Ti2SnGeO8 in Immm | MACE-MPA-0 (machine-learned potential) | bulk modulus B 187 GPa
Sb3GaSe4Te2, neutral Sb vacancy (site 1 of 3) in a sheet, 20-atom cell | LDA | calculated HOMO-LUMO energy gap ΔE_HL 0.000 eV
rocksalt NaF in #225 | PBEsol | unit-cell parameter a 4.628 Å | density 2.813 g cm⁻³ | mean nearest-neighbour distance 2.314 Å | mean separation ⟨d⟩ between fluorine and its 6 closest neighbors 2.314 Å; vs experimental value: a = 4.62 Å (298 K), density = 2.802 g/cm³ (NaCl structure)
GaVSe₄ in #5 | PET-MAD-S 1.6 (machine-learned potential) | mean atomic volume 27 Å^3/atom
Al3N2As in Cm, Te substituting for As, 1 in 5 | r2SCAN | DOS near E_F (about ±0.4 eV) 0.101 states/eV per atom
Pt₂GeSi(1 0 0) surface in #51, 9.9 Å film | revPBE | DOS near E_F (about ±0.2 eV) 0.183 states/eV per atom
PdNiGe₂(0 1 0) surface in #26, 12.0 Å film | PBE | DOS near E_F (about ±0.2 eV) 0.457 states/eV per atom
InAs, (110) slab, about 13 Å thick | LDA (VWN) | calculated band gap 0.4 eV